DFT results

Q: What does r2SCAN meta-GGA give for neutral V_Zr (site 1 of 4) in rhombohedral Zr₂B in R3m (24-atom cell, Zr-rich growth conditions)?
A: The E_f is 4.04 eV.

Q: What does r2SCAN meta-GGA give for a (11-20)-oriented rhombohedral ZnSnSbBi surface in R3m (film thickness 4.5 Å)?
A: The ionization potential (IP) is 4.79 eV.

Q: What does r2SCAN+rVV10 give for neutral Mnᵢ in monoclinic Mn₂SnS₆ in C2/m (supercell of 27 atoms)?
A: The greatest distance moved by any host atom is 0.340 angstrom.

Task: estimate the r2SCAN meta-GGA result for Sb_N (site 2 of 6) in monoclinic InAlN₂ in Cm (1/16 substitution).
Answer: a 10.90 angstrom, b-axis length 6.746 angstrom, c lattice constant 8.036 angstrom, average bond length at the dopant site (4 nearest neighbors) 2.469 angstrom and volumetric strain based on volume per atom 6.863 %

Q: What does DFT (PBEsol) give for a (101)-oriented tetragonal VRu₃Ge₂ surface in P4/mmm (film thickness 11.3 Å)?
A: The computed electronic band gap is 0.00 eV.

Q: What does MACE-MPA-0+D3(BJ) (machine-learned potential) give for monoclinic VCdI₄ in C2/m?
A: The formation energy from the elements is -0.81 eV/atom.

Q: What does r2SCAN meta-GGA give for Mg_Ag (next to 12 Ag) in rhombohedral Ag₃Cu₄ in R-3m (8.33% Mg doping)?
A: The N(E) within ~0.4 eV of E_F is 0.274 states/eV per atom.

Task: estimate the DFT-LDA result for hexagonal NbNi₃ in P6₃/mmc (remark: doubtful: it includes the strain energy of another functional's geometry).
Answer: formation energy from the elements -0.31 eV/atom
In the lab, NbNi3 (Pmmn) shows a formation enthalpy of -130 kJ/mol (give or take 0.049, by calorimetry).